Calculated properties

formula & symmetry & lab value & functional & cell volume per atom [A^3/atom] \\
\hline
CsF$_{6}$TiTl & P3m1 & - & PET-MAD-S 1.6 (machine-learned potential) & 17 \\
Na2ZnSiO4 & Pc & volume = 12.51 Å³/atom (diffraction) & MACE-MPA-0 (machine-learned potential) & 13 \\